{"compound": "(111) triclinic Bi24OsSb7S48 surface", "space_group": "P1", "method": "r2SCAN+rVV10", "specific surface energy [J/m²]": 0.31}
{"compound": "Y4SiN3", "space_group": "P63/mmc", "system": "(21-30) surface", "method": "r²SCAN", "E_vac − EF [eV]": 2.24}
{"compound": "indium antimonide (InSb)", "lab value": "volume 34.12 Å³/atom (diffraction)", "method": "r2SCAN+rVV10", "volume [A^3/atom]": 34.7}
{"compound": "trigonal In16Ge15OsTe48", "space_group": "P31m", "method": "HSE", "calculated band gap Eg [eV]": 0.91}